Simulation summary

Formula & Space group & System & Theory & Remark & Result & lab value \\
\hline
trigonal GeSnS3Te & P3m1 & biaxial ε_∥ = -0.5%, (0001) plane & TM & - & density of states within about 0.2 eV of the Fermi level 0.293 states/eV per atom & - \\
Ba2SiGeO6 & P21 & - & GGA-PBEsol & - & static permittivity 14.0 & - \\
rhombohedral thallium lead bromide TlPbBr3 & R3c & - & GGA-PBEsol & - & volume 37.4 Å³ per atom & - \\
orthorhombic InGa2AlSb3As & Amm2 & - & PET-MAD-S 1.6 (machine-learned potential) & - & shear modulus (Hill average) 26.98 GPa; Young's modulus (Hill average) 68.61 GPa; highest zone-centre vibration of the computed cell 326.9 cm⁻¹; energy of mixing from InGa2AlSb4 and InGa2AlAs4 in the Amm2 structure 10.27 meV/atom; Poisson's ratio (Hill average) 0.271; Vickers hardness (empirical estimate) 4.075 GPa & - \\
rhombohedral In2Al3Sb4As & R3m & - & r²SCAN+rVV10 & - & volume 30.1 Å³ per atom & - \\
monoclinic barium indium germanide BaInGe & C2/m & - & r²SCAN & - & mean distance from the Ba site to its 12 nearest neighbours 3.643 Å & - \\
InGaTeS2 & Cmc21 & - & HSE06+D3(BJ) & - & bulk modulus 42 GPa & - \\
cubic barium thallium tantalum oxide Ba2TlTaO6 & Fm-3m & - & PBE0 & - & calculated band gap 4.79 eV & - \\
cubic calcium aluminum lead oxide Ca6AlPbO2 & Fm-3m & - & SG4 & - & density of states within about 0.4 eV of the Fermi level 0.514 states/eV per atom; shear modulus (Hill average) 32.72 GPa; Young's modulus (Hill average) 81.86 GPa; highest zone-centre vibration of the computed cell 327.9 cm⁻¹; energy of mixing from Ca3AlO and Ca3PbO in the Pm-3m structure 11.37 meV/atom; Poisson's ratio (Hill average) 0.251 & - \\
L10 AuCu & - & -0.8% axial strain in the [001] direction & revTPSS & - & volume 14.1 Å³ per atom & unstrained AuCu (P4/mmm): volume = 14.39 Å³/atom (diffraction) \\
trigonal Cd6SSeTe4 & P3m1 & - & rVV10 & - & density 6.651 g/cm³; mean distance to the nearest neighbour 2.965 Å; lattice constant a 4.219 Å; lattice constant c 20.98 Å; mean distance from the Cd site to its first shell of neighbours 2.970 Å & - \\
orthorhombic intermetallic V5Co & Cmmm & - & SevenNet-l3i5 (machine-learned potential) & - & volume 12.9 Å³ per atom & - \\
rock-salt zirconium nitride & - & biaxial ε_∥ = +3%, (111) plane & LDA & - & resistivity times mean free path, ρλ (in the basal plane) 6.980 10⁻¹⁶ Ω m²; resistivity times mean free path, ρλ (along c) 6.768 10⁻¹⁶ Ω m²; energy relative to the unstrained cell 27.16 meV/atom; mean in-plane stress, positive in tension 12.99 GPa & - \\
MgCdSSe & Pmm2 & - & r²SCAN & - & elastic Debye temperature 238.0 K & - \\
tetragonal intermetallic Ti8Hg & I4/mmm & - & PET-MAD-S 1.6 (machine-learned potential) & - & bulk modulus 103 GPa & - \\
orthorhombic hafnium tungsten silicide HfWSi & Pnma & - & r²SCAN & - & density of states within about 0.4 eV of the Fermi level 0.373 states/eV per atom & - \\
tetragonal intermetallic W4Rh & I4/m & - & GGA-PBEsol & - & volume 15.4 Å³ per atom & - \\
monoclinic K2Cd2STe2 & C2/m & - & r²SCAN & - & energy of formation -0.98 eV per atom & - \\
tetragonal beryllium osmium silicide BeOsSi & I4mm & - & r²SCAN & - & hole mass (harmonic mean over directions) 0.298 m_e & - \\
orthorhombic intermetallic Ir6Cd3AlGa2 & Cmmm & - & r²SCAN & - & volume 15.1 Å³ per atom & - \\
hexagonal cesium dichloroiodide (CsICl2) & P6_3/mmc & at the lattice parameters of RbICl2 & r²SCAN+D4 & - & calculated smallest direct gap 2.656 eV & - \\
rhombohedral intermetallic Sr2CdCu & R3m & - & GGA-PBEsol & - & resistivity at 300 K 17.9 μΩ cm & - \\
orthorhombic magnesium molybdenum phosphide Mg3MoP4 & Pmn2_1 & - & r²SCAN & - & lowest optical phonon at the zone centre (negative if imaginary) 62.63 cm⁻¹ & - \\
LaInGe & P3m1 & - & PET-OMAD-S (machine-learned potential) & without LO-TO splitting & top optical phonon 190 cm⁻¹ & - \\
tetragonal copper aluminum tin telluride CuAlSnTe4 & I-4 & - & MACE-MPA-0 (machine-learned potential) & - & lowest optical phonon at the zone centre (negative if imaginary) 52.83 cm⁻¹ & - \\
La2GaSi3 & Pmm2 & on the lattice of Sr2GaSi3 & HSE & - & calculated band gap 0.00 eV & - \\
Ag2ZnSnS4 & I-42m & - & PET-OMAD-S (machine-learned potential) & - & lowest optical phonon at the zone centre (negative if imaginary) 50.43 cm⁻¹ & - \\
orthorhombic cesium gold antimonide Cs2AuSb & Cmcm & - & LDA & - & volume 37.7 Å³ per atom & - \\
hexagonal Ca2SeTe & P-6m2 & - & PBE0 & - & calculated smallest direct gap 3.860 eV & - \\
triclinic molybdenum tungsten oxide Mo3WO12 & P1 & biaxial ε_∥ = -1.5%, (001) plane & r²SCAN & - & lowest optical phonon at the zone centre (negative if imaginary) 75.44 cm⁻¹; mean electronic relative permittivity 5.554; long-wavelength refractive index (mean over directions) 2.357 & - \\
trigonal BiTeF & P3m1 & -0.8% axial strain in the [11-20] direction & HSE06+D3 & - & volume 26.0 Å³ per atom & - \\
monoclinic Sc2Te2Se & Cc & - & evGW0@r²SCAN & - & calculated band gap 1.69 eV & - \\